tetragonal YOCl (space group P4/nmm), Zr substituting for Y, 1 in 8 by DFT-LDA → total magnetic moment per cell 0.999 μB, maximum site-projected spin moment 0.556 μB
ordered Sn₀.₂₅Ge₀.₇₅S₀.₂₅Se₀.₇₅ (space group No. 6) by PBE0 → calculated widest DOS gap near the Fermi level E_F 2.047 eV, calculated highest occupied to lowest unoccupied eigenvalue gap 2.047 eV
ordered In₀.₆₂₅Ga₀.₁₂₅Al₀.₂₅P₀.₇₅Sb₀.₂₅ (space group No. 42) by r²SCAN → calculated energy band gap 0.73 eV
calcium diiodide (CaI₂) (space group No. 58), (001)-oriented surface, 6.8 Å thick film by HSE06@PBE → E_vac − E_VBM 6.50 eV
gallium monophosphide (GaP), (110)-oriented surface, 3.8 Å thick film by PET-MAD-S 1.6+D3(BJ) (machine-learned potential) → γ_surf 0.86 J/m^2; vs experimental value: surface energy = 1.9 J/m² (zinc-blende, (110) face)
IrSn4 (space group Ccce), (110) surface, 8.4 Å film by WC (remark: doubtful: it includes the strain energy of another functional's geometry) → γ_surf 0.92 J/m^2
WMoS4 (space group P-6m2), P substituting for S (next to 3 W), 1 in 16 by GFN1-xTB (tight binding) → calculated widest DOS gap near the Fermi level E_F 0.334 eV, calculated highest occupied to lowest unoccupied eigenvalue gap 0.000 eV; vs experimental value: undoped WMoS4 (alloy, P63/mmc): band gap = 1.4 eV (photoluminescence at ambient conditions)
NiFe₄(110) slab (space group No. 87), 13.3 Å thick film by r²SCAN (remark: doubtful: it includes the strain energy of another functional's geometry) → γ_surf 2.69 J/m^2